Simulation summary

half-Heusler LiGaSn (F-43m); r2SCAN; volume per atom: 21.7 A^3/atom
α-KNO3 (Pnma); PBE; volume per atom: 16.6 A^3/atom; vs expt.: volume 15.96 Å³/atom (298 K, diffraction)
PuCm2O5 (#166); PBEsol; volume per atom: 13.7 A^3/atom
CsCl-type HfN (#221); r2SCAN; volume per atom: 11.0 A^3/atom; vs expt.: HfN (Fm-3m): volume 11.53 Å³/atom (diffraction)
Na2S2O7 (#5); r2SCAN; volume per atom: 17.7 A^3/atom; vs expt.: Na2S2O7 (P-1): volume 12.47 Å³/atom (diffraction)
KPt4Sn2 (#140); PBE; volume per atom: 21.2 A^3/atom
Rb3Pu4O13 (#139); r2SCAN; volume per atom: 15.7 A^3/atom
tetragonal TlSe (#140); r2SCAN; volume per atom: 29.4 A^3/atom; vs expt.: volume 28.02 Å³/atom (diffraction)
EuCO3 (#160); r²SCAN+rVV10; volume per atom: 12.3 A^3/atom
NaFeSe2 (#122); r²SCAN+rVV10; volume per atom: 25.8 A^3/atom
double perovskite Cs2AgInBr6 (#225); HSEsol; volume per atom: 32.6 A^3/atom
Ta2Ru5IrB (#129); r2SCAN; volume per atom: 13.7 A^3/atom
Pb2ZnOsO6 (C2/m); r2SCAN; volume per atom: 12.6 A^3/atom
CaGe(OH)6 (#146); r²SCAN+rVV10; volume per atom: 8.6 A^3/atom
Sr2Mn3PN3 (#44); r2SCAN; volume per atom: 16.4 A^3/atom
SrZrN2 (#166); rev-vdW-DF2; volume per atom: 14.5 A^3/atom
Hg10Te9 (#160); r2SCAN; volume per atom: 35.5 A^3/atom
K2AgCd3As3 (P4/nmm); r2SCAN; volume per atom: 25.8 A^3/atom
Li2C2O4 (P21/c); r2SCAN; volume per atom: 9.3 A^3/atom
SrFe2Ge2 (C2/m); r2SCAN; volume per atom: 18.7 A^3/atom
Sr2ZnP2 (#59); r²SCAN+rVV10; volume per atom: 24.9 A^3/atom
KHg2 (#139), spin polarisation off; r2SCAN; volume per atom: 31.1 A^3/atom; vs expt.: KHg2 (Imma): volume 30.55 Å³/atom (diffraction)
Y2Mg4Ga2Si (#6); r2SCAN; volume per atom: 21.4 A^3/atom
LiU(BO3)2 (R-3); r2SCAN; volume per atom: 10.8 A^3/atom